Simulation summary

With DFT (LDA), we obtain for NaZnSeH (R-3m) a volume of 16.8 Å³/atom.
Calculations on Ti4Ru5Al (P4/mmm) with SevenNet-l3i5 (machine-learned potential) yield a volume of 14.5 Å³/atom.
Calculations on Nb5WC3N3 (P3m1) with DFT-r2SCAN yield a volume of 11.0 Å³/atom.
Calculations on TaTiCo6 (Pmm2) (-1% isotropic strain within the (001) plane) with DFT-PBEsol yield a volume of 11.4 Å³/atom.
With DFT-r2SCAN, we obtain for Y2Ni8SiGe (Immm) a volume of 13.5 Å³/atom.
With MACE-MPA-0 (machine-learned potential), we obtain for MnCr2SiSe6 (R3) (-2% biaxial strain in the (0001) plane) a volume of 20.0 Å³/atom.
Calculations on ordered Mg0.4Cd0.6S0.6Se0.4 (Imm2) with MACE-MPA-0 (machine-learned potential) yield a volume of 26.5 Å³/atom.
Calculations on NbPtAg3Pd (P1) with SevenNet-0 (machine-learned potential) yield a volume of 16.9 Å³/atom.
Calculations on MgRh2S4 (Fd-3m) with PET-OMat-S (machine-learned potential) yield a volume of 18.7 Å³/atom.
Calculations on YLuAl2O6 (P-3m1) with SCAN yield a volume of 11.5 Å³/atom.
Calculations on PdCo4Ag (F-43m) with SevenNet-l3i5 (machine-learned potential) yield a volume of 13.3 Å³/atom.
Calculations on C10H6Te2 (P-1) (-1.2% isotropic strain within the (001) plane) with HSE06+D3 yield a volume of 12.9 Å³/atom. Experimentally, unstrained C10H6Te2 (P-1) has a volume of 13.11 Å³/atom (298 K, diffraction).
With DFT-r2SCAN, we obtain for Zn3PdGa3Sn2 (P-62m) (remark: doubtful: it relaxed to a cell whose proportions differ from the given one's by over 8%) a volume of 19.0 Å³/atom.
With HSE06+D3(BJ), we obtain for C7H5Br2NO2 (P-1) a volume of 12.3 Å³/atom. Experimentally, it has a volume of 12.35 Å³/atom (293 K, diffraction).
With DFT-PBEsol, we obtain for Ti5Al2C3 MAX phase a volume of 12.9 Å³/atom.
With DFT-r2SCAN, we obtain for Pd5CuIn4 (P4/mmm) a volume of 16.6 Å³/atom.